Computed values

With DFT (PBEsol), we obtain for PbCd2ZnSe4 (P1) a volume of 25.8 Å³ per atom.
Calculations on HfFr2Cl6 (No. 164) with DFT (PBEsol) yield a volume of 31.0 Å³ per atom.
With rVV10, we obtain for O1-NiO2 (+1.5% axial strain in the [0001] direction) (remark: doubtful: it relaxed to a cell whose proportions differ from the given one's by over 8%) a volume of 10.1 Å³ per atom.
With PET-OMAD-S (machine-learned potential), we obtain for Ba3Ge2Si2 (No. 71) ((001) biaxial strain, ε = +0.75%) a volume of 28.7 Å³ per atom.
Calculations on Y2SeO6 (No. 121) with DFT (PBEsol) yield a volume of 13.3 Å³ per atom.
With rVV10, we obtain for NiTe2 (No. 166) a volume of 26.5 Å³ per atom. In experiments on NiTe2 (P-3m1), the volume is 22.94 Å³/atom (diffraction).
With SOGGA, we obtain for Al2CuCoRu2Ti2 (No. 115) (ordered P-4m2 structure with 67% unlike-atom pairs) a volume of 13.1 Å³ per atom.
With HSE06 hybrid DFT, we obtain for GaNi2La (No. 194) a volume of 18.2 Å³ per atom.
Calculations on HfPtCuIn (P4222) with r2SCAN meta-GGA yield a volume of 17.5 Å³ per atom.
With DFT (PBEsol), we obtain for Pb2RhHf6 (No. 189) a volume of 21.1 Å³ per atom.
Calculations on LaIrPdSb2 (P4/nmm) (-4.5% uniaxial strain along [001]) with PET-OMAD-S (machine-learned potential) yield a volume of 21.9 Å³ per atom.
With r2SCAN meta-GGA, we obtain for Mo6WTa2 (No. 12) (+1% axial strain in the [001] direction) a volume of 16.2 Å³ per atom.
Calculations on WAsS5 (No. 15) with DFT (PBEsol) yield a volume of 21.5 Å³ per atom.
With optB88-vdW, we obtain for Pt2MnSb (No. 139) a volume of 17.3 Å³ per atom.
Calculations on CHN (No. 107) with r2SCAN+D3(BJ) (remark: doubtful) yield a volume of 12.8 Å³ per atom.
Calculations on CoCu2Sc (No. 123) with SevenNet-l3i5 (machine-learned potential) yield a volume of 13.6 Å³ per atom.